First-principles data

| compound | symmetry | system | method | V/N [Å³ per atom] | expt. |
|---|---|---|---|---|---|
| ordered Mo0.5W0.5C | P-6m2, hexagonal | - | PBEsol | 10 | - |
| B1 SrS | - | +3% biaxial strain in the (111) plane | r2SCAN | 29 | unstrained SrS (Fm-3m): volume 27.14 Å³/atom (diffraction) |
| ZB GaAs | - | - | r2SCAN | 23 | volume 22.59 Å³/atom (diffraction) |
| LiAlSi | F-43m | - | LDA | 17 | volume 17.38 Å³/atom (diffraction) |
| Ag3Rh | Pm-3m | - | PBE | 17 | - |
| 1T-LiTiSe2 | P-3m1 | - | LDA+U | 18 | - |
| WC-type NbN | P-6m2 | at 3 GPa | PBE | 11 | NbN (P-6m2) at ambient pressure: volume 10.44 Å³/atom (diffraction) |
| W3Ni | Pm-3m, cubic | - | LDA | 14 | - |
| alpha-Sn | - | -1% biaxial strain in the (001) plane | PBE | 37 | unstrained Sn (Fd-3m): volume 34.19 Å³/atom (diffraction) |
| ordered Si0.5Ge0.5 | Pmma, orthorhombic | - | PET-OMat-S (machine-learned potential) | 22 | - |
| LaAl | Cmcm, orthorhombic | - | PET-OMat-S (machine-learned potential) | 29 | - |
| cubic CdS | F-43m, cubic | -1.5% biaxial strain in the (111) plane | PBE | 25 | unstrained CdS (F-43m): volume 24.81 Å³/atom (diffraction) |
| Ba3Al3Si2GeH3 | R3 | - | PET-OMAD-S (machine-learned potential) | 20 | - |
| SrAl2Ga2 | P-3m1, trigonal | - | PET-MAD-S 1.6 (machine-learned potential) | 24 | - |
| PtCu2 | P-3m1, trigonal | - | r2SCAN | 13 | - |
| Ca2N | R-3m | - | PET-OMAD-S (machine-learned potential) | 25 | volume 24.02 Å³/atom (298 K, diffraction) |
| CuAu-ordered GaP0.5As0.5 | - | - | PBEsol | 21 | - |
| Ca2PI | R-3m, rhombohedral | at 4 GPa | optB88-vdW | 27 | Ca2PI (R-3m) at ambient pressure: volume 29.75 Å³/atom (diffraction) |
| NaCl-type KBr | - | at 1.5 GPa | PBE | 34 | KBr (Fm-3m) at ambient pressure: volume 35.94 Å³/atom (diffraction) |
| rock-salt BaS | - | - | revTPSS | 33 | volume 32.58 Å³/atom (diffraction) |
| NbTiN2 | R3m, rhombohedral | - | PET-MAD-S 1.6 (machine-learned potential) | 13 | - |
| Cu2O | Pn-3m | - | TPSS | 13 | volume 12.97 Å³/atom (diffraction) |
| FeAs2 | Pnnm | -1.5% uniaxial strain along [100] | PBEsol | 15 | unstrained FeAs2 (Pnnm): volume 15.24 Å³/atom (diffraction) |
| ordered Mg0.5Cd0.5Te | P-4m2, tetragonal | - | LDA | 33 | - |